Computed values

Crystal	Space group	Functional	Compression modulus [GPa]	observed
Mg2Hf2Te4IBr3	P-3m1	r2SCAN+rVV10	22	-
K₅Cu₃O₄ (potassium copper oxide)	P2₁	r2SCAN+U	26	-
Ga₂MgAs₂Se₄	R3̄m	r2SCAN+rVV10	35	-
Y₄BiTe₃ (yttrium bismuth telluride)	Pm3̄m	DFT (PBEsol)	67	-
CaSi₂ (calcium disilicide)	I4₁/amd	r2SCAN meta-GGA	66	-
Sn2GeRuS4	P1	r2SCAN meta-GGA	63	-
In₂S₃ (indium(III) sulfide)	R3̄m	r2SCAN meta-GGA	28	In2S3 (I41/amd): bulk modulus = 57 GPa (powder, 300 K, synchrotron X-ray diffraction in a diamond anvil cell)
Ca₄NdO₅ (calcium neodymium oxide)	I4/m	r2SCAN meta-GGA	122	-
CuHg₂AlS₄ (copper mercury aluminum sulfide)	I4̄	r2SCAN meta-GGA	71	-
AlBe₄AsSe₄	I4̄	r2SCAN meta-GGA	75	-
YTa₇O₁₉ (yttrium heptatantalate)	P6̄c2	r2SCAN meta-GGA	202	-
Cu3InO6	Cmmm	r2SCAN+U	187	-
LaBiHf2O7	P43	r2SCAN meta-GGA	135	-
BiAl2Te3	P-3m1	r2SCAN+D4	24	-
ThNiSn intermetallic	P6₃mc	r2SCAN meta-GGA	102	-
In₅Ga₂N₇ (indium gallium nitride)	P3₁	r2SCAN meta-GGA	153	-